DFT results

Crystal  Space group  Theory  Result  expt.
MgZn3Se4  #8  SCAN0  calculated smallest direct gap 3.488 eV  -
Cu3Pt2Ni  P3m1  r2SCAN  energy of formation -0.04 eV/atom  -
MnWO4  #13  r2SCAN  net moment 0.83 μB/atom  -
SnBi2ZrO6  #146  r2SCAN  volume 15.2 Å³/atom  -
NbWS2Se2  #164  rVV10  elastic constant C33 63.06 GPa; elastic constant C44 9.96 GPa; Poisson's ratio (Hill average) 0.272  -
hexagonal WO3  #191  evGW0@PBEsol  calculated band gap 1.54 eV  WO3 (P6/mmm): band gap = 2.81 eV (nanostructure, UV-vis diffuse reflectance)
HfPt4Se7Te3  #156  HSE06  calculated band gap 0.00 eV  -
Sn6S2SeTe3  #12  PBEsol  volume 27.6 Å³/atom  -